Computed values

Compound	Space group	experiment	Functional	Atomic volume [Å³ per atom]
CoBr2·2H2O	C2/m	-	r2SCAN+U+rVV10	13.5
Fe2CsS3	Cmcm	volume = 25.18 Å³/atom (diffraction)	r2SCAN+rVV10	24.8